Computed values

orthorhombic Cu$_2$CdGeS$_2$Te$_2$ (space group Ama2), (100) plane strained biaxially by +0.8% | MACE-MPA-0 (machine-learned potential) | strain energy E$_s$ 0.798 meV per atom | average of the two in-plane principal stresses (tension taken as positive) 0.647 GPa
orthorhombic NbMo$_5$W$_3$ (space group Imm2) | DFT (PBEsol) | DOS near E$_F$ (about ±0.2 eV) 0.472 states/eV per atom
CsAs4N3O6 (space group P6/mmm), +1.8% shear strain between [1-100] and [11-20] | DFT (r2SCAN) | strain energy E$_s$ 0.763 meV per atom | tangential stress 0.752 GPa
C4H5BrN2O (space group P-1), -1% biaxial strain in the (001) plane | HSE06+D3 | computed lowest direct bandgap 5.227 eV
monoclinic Ni$_3$Pb$_4$ (space group C2/m), lattice fixed to that of Ni$_3$Sn$_4$ | DFT-LDA | DOS near E$_F$ (about ±0.2 eV) 0.486 states/eV per atom
trigonal In$_2$NP (space group P3m1), ordered, space group P3m1, 12% unlike pairs | vdW-DF3-opt2 | computed bandgap energy 0.0 eV
orthorhombic CuZn (space group Pmmn) | hybrid DFT (HSE06) (remark: doubtful: it relaxed to a cell whose proportions differ from the given one's by over 8%) | V/N 13 Å3/atom [experiment: CuZn (Pm-3m): volume = 12.77 Å³/atom (diffraction)]
rhombohedral CsBiCl$_6$ (space group R$\bar{3}$m), lattice fixed to that of CsSbCl$_6$ | hybrid DFT (HSE06) | computed bandgap energy 1.8 eV
tetragonal Cu$_3$CoPtNi (space group P4mm) | DFT (PBEsol) | density ρ 11.78 g/cm3 | mean NN distance 2.496 Å | a 2.623 Å | unit cell dimension c 10.32 Å | ⟨d⟩ from the Cu site to its 12 NNs 2.561 Å
Fe7Co3 (space group P3m1) | DFT (PBEsol) (remark: doubtful: it relaxed to a cell whose proportions differ from the given one's by over 8%) | enthalpy of formation 0.0 eV atom⁻¹
cubic MoFe$_4$Au (space group F$\bar{4}$3m), (001) plane strained biaxially by +2% | DFT (PBEsol) (remark: doubtful) | V/N 12 Å3/atom
SbGaO3 (space group Pnma) | hybrid DFT (HSE06) | computed bandgap energy 3.2 eV
orthorhombic CsCuSe (space group Cmcm) | DFT (r2SCAN) | m$_e$* 0.38 m_0
cubic NbVBr$_6$ (space group Fm$\bar{3}$m), at 1 GPa | PBEsol+DMFT | computed bandgap energy 0.0 eV
cubic Fe$_6$PtPd (space group Fm$\bar{3}$m), uniaxially strained by +0.5% along [001] | DFT (PBEsol) | DOS near E$_F$ (about ±0.2 eV) 1.100 states/eV per atom | spin polarisation near the Fermi level -58.06 % | max. atomic spin moment m$_s$ 2.625 μB | magnetocrystalline anisotropy energy (positive for an easy axis) -0.009 meV per atom | magnetocrystalline anisotropy energy density (positive for an easy axis) -0.116 MJ/m³ | atomic orbital magnetic moment (most magnetic element) 0.072 μB
Sc4CSeS2 (space group Cmmm) | hybrid DFT (HSE06) | computed bandgap energy 0.0 eV
Hg2Zn2S3Te (space group R3m) | DFT (r2SCAN) | density ρ 6.341 g/cm3 | mean NN distance 2.446 Å | a 4.084 Å | unit cell dimension c 41.11 Å | ⟨d⟩ from the Hg site to its 4 NNs 2.660 Å
monoclinic IrNTe (space group P2$_1$/c) | PET-MAD-S 1.6 (machine-learned potential) (remark: without LO-TO splitting) | highest phonon wavenumber at q = 0 (without LO–TO splitting) 573 cm^-1
monoclinic NiPd$_7$B$_4$ (space group Cm), [001] axis strained by -2.4%, remaining dimensions unchanged | DFT (PBEsol) | DOS near E$_F$ (about ±0.4 eV) 0.278 states/eV per atom | strain energy E$_s$ 7.658 meV per atom | σ$_{uniaxial}$ (tensile > 0) -8.599 GPa
orthorhombic Ge$_3$O$_4$ (space group Pbam) | DFT (r2SCAN) | distance from oxygen to the furthest atom in its first coordination sphere 2.007 Å
tetragonal Mn$_4$Si$_7$ (space group P$\bar{4}$c2), uniaxially strained by -1.6% along [001] | LAK | m$_e$* 1.80 m_0
monoclinic ordered Zr$_2$FePtSb$_{0.5}$As$_{1.5}$ (space group C2), (100) plane strained biaxially by -3% | DFT (PBEsol) | harmonic mean of the directional hole effective masses 1.457 m_0 | strain energy E$_s$ 28.30 meV per atom | average of the two in-plane principal stresses (tension taken as positive) -8.485 GPa
trigonal Zr$_{27}$O$_{49}$ (space group P3m1), (11$\bar{2}$0) plane strained biaxially by +0.8% | DFT (PBEsol) (remark: doubtful: this method may have relaxed the cell to another structure than the given one) | DOS near E$_F$ (about ±0.4 eV) 0.177 states/eV per atom
cubic YWF$_6$ (space group Fm$\bar{3}$m), (001) plane strained biaxially by -0.5% | DFT (r2SCAN) | V/N 19 Å3/atom
InSc2Al4N7 (space group R3m), +2% biaxial strain in the (0001) plane | DFT (r2SCAN) | a 3.307 Å | unit cell dimension c 56.06 Å | density ρ 3.853 g/cm3 | mean NN distance 1.951 Å | minimum first-shell distance around Sc 2.063 Å | distance from scandium to the furthest atom in its first coordination sphere 2.136 Å
Mo2As3 (space group C2/m), -1% uniaxial strain along [001] | CHGNet 0.3.0 (machine-learned potential) | V/N 18 Å3/atom
monoclinic AgSn$_2$Sb (space group P2/m), ordered, space group P2/m, 67% unlike pairs | PET-MAD-S 1.6 (machine-learned potential) | energy per atom referenced to the R$\bar{3}$m atomic arrangement 74.61 meV per atom
trigonal Rb$_3$Cs$_3$Cd$_6$AsP$_5$ (space group P31m) | hybrid DFT (HSE06) | computed lowest direct bandgap 0.857 eV | harmonic mean of the directional hole effective masses 0.157 m_0
tetragonal ScMnPt$_2$ (space group P4/mmm), (001) plane strained biaxially by -3.6% | DFT (PBEsol) | strain energy E$_s$ 34.20 meV per atom | average of the two in-plane principal stresses (tension taken as positive) -9.949 GPa
antiperovskite La3InO (space group Pm-3m) | BEEF-vdW | enthalpy of formation -1.4 eV atom⁻¹
monoclinic Zr$_5$Fe (space group C2/m) | SevenNet-l3i5 (machine-learned potential) (remark: without LO-TO splitting) | highest phonon wavenumber at q = 0 (without LO–TO splitting) 225 cm^-1
rhombohedral IrCo$_4$NiGa$_2$ (space group R$\bar{3}$m) | DFT (r2SCAN) | enthalpy of formation -0.1 eV atom⁻¹